According to DFT (PBEsol), TiTa₈ intermetallic (I4/mmm) has a shear modulus of 60 GPa and an E of 164 GPa.
At the HSE06 with spin-orbit coupling level, gallium bismuth phosphide (Ga₂BiP) (I-42d) shows a bandgap calculated using HSE06 with SOC of 0.26 eV and a signed inversion gap at the HSE06 level (positive if normal, negative if inverted) of 0.26 eV.
At the hybrid DFT (HSE06) level, bismuth cobalt vanadium oxide (Bi₈CoV₇O₃₂) (P1) shows a theoretical band gap of 1.68 eV.
According to DFT (r2SCAN), scandium nickel boride (ScNiB₃) (Cmcm) has a density of 4.94 g/cc, a decomposition energy ΔE_d (compound minus competing phases) of 65 meV per atom, a cohesive energy E_c of 6.03 eV per atom and an electronic density of states at the Fermi level N(E_F) of 0.19 per eV per atom.
According to DD-r²SCANH with spin-orbit coupling, Ag2ZnSiTeS3 (Cm) has a theoretical band gap of 1.93 eV.
At the hybrid DFT (HSE06) level, Ga₂ZnGeN₄ (I-42m) shows an E_f of -0.40 eV per atom.
According to DFT (r2SCAN), LaPd₂In₂ intermetallic (P2₁/m) has an E_f of -0.76 eV per atom.
At the DFT (r2SCAN) level, hafnium zirconium nitride (Hf₂Zr₃N₄) (C2/m) shows a density of 9.58 g/cc, a decomposition energy ΔE_d (compound minus competing phases) of 30 meV per atom, a cohesive energy E_c of 7.18 eV per atom and an electronic density of states at the Fermi level N(E_F) of 0.44 per eV per atom.
At the DFT (r2SCAN) level, FeNi₅ intermetallic (C2/m) shows a maximum magnetic moment on an individual atom of 3.04 μ_B, a volume magnetization μ_0M of 1.17 T, an abs(P(E_F)) of 68 % and an energy gain of the FM state over the most stable alternative spin configuration of 48 meV per magnetic atom.
In experiments on Sr3(BO3)2 (R-3c), the volume is 13.48 Å³/atom (diffraction). At the DFT (r2SCAN) level, Sr3(BO3)2 (Pnnm) shows an average volume per atom of 14.5 A^3/atom.
According to r²SCAN+U, radium nickel oxide (RaNiO₃) (P6₃/mmc) has a theoretical band gap of 1.86 eV.
At the the RPA on the rivals' mixture (on r²SCAN's orbitals) level, lead hafnium zirconium oxide (Pb₂HfZrO₆) (Cm) shows a RPA energy with respect to decomposition products of 11 meV per atom.
At the RPBE level, the A15 GaMo₃(100) surface (Pm-3n) shows a DFT (RPBE) adsorption energy for H* of -0.77 eV, a DFT-RPBE OH adsorption energy of -1.14 eV and an E_ads(H) − E_ads(OH) (RPBE) of 0.37 eV.
According to DFT (r2SCAN), the He interstitial in Nb₁₃Rh₃ intermetallic (Amm2) (remark: in a cell of 16 atoms) has an E_b of one added He atom of -3.55 eV and a volume occupied by a single inserted He atom of 6.6 Å³.
At the DFT (r2SCAN) level, the (111) surface of SrRh2B2 (Fddd) (slab: large) shows a r2SCAN-calculated carbon adsorption energy ΔE_C of 2.50 eV, a r2SCAN-calculated oxygen adsorption energy ΔE_O of -2.13 eV and an E_ads(C) − E_ads(O) (r2SCAN) of 4.633 eV.
At the DFT (r2SCAN) level, the (001) facet of potassium copper hafnium selenide (K₂Cu₂HfSe₄) (C2/m) shows a surface formation energy of 0.33 J m-2.
At the DFT (r2SCAN) level, CaRh intermetallic (Cmcm) (remark: the magnetic order is undecided) shows a net magnetic moment μ of 0.00 Bohr magnetons per atom.
According to r²SCAN+rVV10, interstitial Co in HgCd4Te5 (R3m) (remark: with the framework broken) has an E_b of one added Co atom of -1.98 eV.
Experiment gives BaO (Fm-3m) a smallest direct gap of 3.98 eV (NaCl type, single crystal, 2 K, direct gap at X point). According to hybrid DFT (HSE06), rock-salt BaO (Fm-3m) has a theoretical lowest direct bandgap of 3.32 eV.
At the r²SCAN+rVV10 level, Bi₂Cs₃I₆Cl₃ (P-3m1) shows a density of 4.80 g/cc, a decomposition energy ΔE_d (compound minus competing phases) of 14 meV per atom and a cohesive energy E_c of 2.76 eV per atom.
At the DFT (r2SCAN) level, the (10-10) surface of Sc3AlN2 (P63/mmc) shows a surface formation energy of 1.38 J m-2.
According to DFT (r2SCAN), Hf₅BN₄ (I4/m) has a shear modulus of 181 GPa and an E of 440 GPa.
At the DFT (PBEsol) level, the (311) facet of Au₂TiAl intermetallic (Fm-3m) shows a WF of 4.34 eV.
At the DFT (r2SCAN) level, lead tin telluride (Pb₃SnTe₄) (P4/mmm) shows a shear modulus of 27 GPa and an E of 67 GPa.